Computed values

PW91 run on AuCoZr4 (space group I422), +3.6% shear strain between [100] and [001] finished: density of states within about 0.2 eV of the Fermi level = 1.291 states/eV per atom
SevenNet-0 (machine-learned potential) run on calcium metaniobate (space group Fm-3m) (remark: without LO-TO splitting) finished: highest zone-center phonon frequency = 910 cm⁻¹ [expt.: CaNb2O6 (Pbcn): highest zone-centre phonon 904 cm⁻¹ (powder, FT-Raman at room temperature)]